{"formula": "Sr2Mg2Zn", "sg": "Immm, No. 71", "xc": "DFT (r2SCAN)", "volume [Å³/atom]": 32.1}
{"formula": "CsCuO", "sg": "Imma, No. 74", "xc": "r²SCAN+rVV10", "volume [Å³/atom]": 29.7, "lab value": "CsCuO (Ama2): volume = 25.60 Å³/atom (diffraction)"}
{"formula": "NbCl4", "sg": "C2/m, No. 12", "xc": "r²SCAN+D4", "volume [Å³/atom]": 25.0, "lab value": "volume = 24.57 Å³/atom (diffraction)"}
{"formula": "LiMgSb", "sg": "P4/nmm, No. 129", "xc": "DFT (r2SCAN)", "volume [Å³/atom]": 24.4}